Task: estimate the PBEsol result for B1 AlAs (-1.5% biaxial strain in the (001) plane).
Answer: theoretical band gap 0.00 eV
Measurements on unstrained AlAs (F-43m) find a band gap of 2.16 eV.

Task: estimate the TPSS result for a sheet of InS.
Answer: theoretical band gap 2.18 eV

Q: What does LDA give for cubic perovskite PbTiO₃ (started as Pmmm)?
A: The theoretical band gap is 1.59 eV.

Q: What does LDA give for zinc phosphide (Zn₃P₂) (P3̄m1)?
A: The theoretical band gap is 0.00 eV.
In the lab, Zn3P2 (P42/nmc) shows a band gap of 1.5 eV.

Q: What does HSE06@PBE give for antifluorite Li₂O (-2% biaxial strain in the (111) plane)?
A: The theoretical band gap is 6.71 eV.
Experimentally, unstrained Li2O (Fm-3m) has a band gap of 8.0 eV.

Task: estimate the r²SCAN result for ordered W₀.₅Mo₀.₅O₂ (P6̄m2).
Answer: theoretical band gap 0.56 eV

Task: estimate the PBEsol result for a two-dimensional (2D) nanosheet of HfSiTe (+0.5% biaxial strain in its plane).
Answer: theoretical band gap 0.00 eV

Q: What does optB88-vdW give for Hg3S2Te (P3m1)?
A: The theoretical band gap is 0.00 eV.

Task: estimate the PBE result for GaSc3O6 (R-3) (at 3 GPa).
Answer: theoretical band gap 4.24 eV

Task: estimate the LDA result for SnSSe (P3m1) (on the lattice of GeSSe) (remark: doubtful: the gap is so narrow that the bands may be crossed or inverted).
Answer: theoretical band gap 0.05 eV
As measured, SnSSe (alloy, P-3m1) has a band gap of 1.59 eV (nanostructure, diffuse reflectance).

Q: What does PBE give for the Pt-Au-Cu-Sn compound Pt₄AuCuSn₂ (Amm2)?
A: The theoretical band gap is 0.00 eV.

Q: What does LDA give for TaCrSiC (P3̄m1) (at 15 GPa)?
A: The theoretical band gap is 0.00 eV.

Task: estimate the HSE06@PBE result for ordered GaP₀.₅As₀.₅ (P3m1) (P3m1 order with 17% unlike pairs).
Answer: theoretical band gap 1.74 eV
Measurements on GaP0.5As0.5 (alloy, F-43m) find a band gap of 2.0 eV (300 K).

Q: What does GLLB-SC give for defect chalcopyrite CdIn2Se4 (I-4)?
A: The theoretical band gap is 2.00 eV.
In the lab, CdIn2Se4 (I-4) shows a band gap of 1.3 eV (β, indirect, absorption edge).

Q: What does GW (G0W0 from PBE) give for Ga₂AlPAs₂ (P3m1) (+1.5% biaxial strain in the (11-20) plane, other dimensions held)?
A: The theoretical band gap is 1.28 eV.

Task: estimate the LDA result for Li₂CdSiSe₄ (I4̄) (+2.4% biaxial strain in the (001) plane, other dimensions held).
Answer: theoretical band gap 2.15 eV

Task: estimate the PBEsol result for ordered Hf₀.₅Zr₀.₅N (P4/mmm) (+1% biaxial strain in the (001) plane).
Answer: theoretical band gap 0.00 eV

Task: estimate the HSE06 result for Ag3I2Br (P-6m2).
Answer: theoretical band gap 1.38 eV

Task: estimate the LDA result for Au2PbP2 (Cmcm).
Answer: theoretical band gap 0.00 eV

Task: estimate the HSE06 result for ordered CdSe₀.₈Te₀.₂ (I4̄m2).
Answer: theoretical band gap 1.25 eV
In experiments on CdSe0.8Te0.2 (alloy, P63mc), the band gap is 1.56 eV (film, optical absorption).

Task: estimate the PBEsol result for zinc-blende CdS (F4̄3m) (at 4 GPa).
Answer: theoretical band gap 1.08 eV
Experiment gives CdS (sphalerite, F-43m) at ambient pressure a band gap of 2.42 eV (298 K).

Q: What does HSE06@PBE give for 2H-AlN?
A: The theoretical band gap is 5.54 eV.
In the lab, AlN (P63mc) shows a band gap of 6.2 eV (2H, 300 K).

Q: What does PBE give for copper aluminum gallium oxide (Cu₂AlGaO₄) (P3̄m1) (-0.8% biaxial strain in the (10-10) plane)?
A: The theoretical band gap is 1.27 eV.
Measurements on unstrained CuAl0.5Ga0.5O2 (alloy, R-3m) find a band gap of 2.84 eV (optical absorption).

Q: What does HSE06 give for ordered MoSe₁.₅Te₀.₅ (P3̄m1)?
A: The theoretical band gap is 0.65 eV.
When MoSe1.5Te0.5 (alloy, P63/mmc) is measured, the optical gap is 1.42 eV (1 layer, photoluminescence peak).